How well do first-principles methods describe C8H6O2N2S4 (P-1)?

Volume
- calculated, r²SCAN+D3(BJ): 12.2 Å³/atom
- calculated, PET-OMAD-S+D3(BJ) (machine-learned potential): 11.46 Å³/atom
- calculated, r²SCAN+D3(BJ)-ATM: 12.34 Å³/atom
- calculated, r²SCAN+D4: 12.3 Å³/atom
- calculated, BEEF-vdW: 13.96 Å³/atom
- calculated, HSE06+D3(BJ): 12.33 Å³/atom
- calculated, rVV10: 12.15 Å³/atom
- calculated, r²SCAN+rVV10: 12.04 Å³/atom
- calculated, optB88-vdW: 11.8 Å³/atom
- calculated, SevenNet-l3i5+D3(BJ) (machine-learned potential): 12.43 Å³/atom
- calculated, HSE06+D3: 12.75 Å³/atom
- expt.: 12.81 Å³/atom (298 K, diffraction)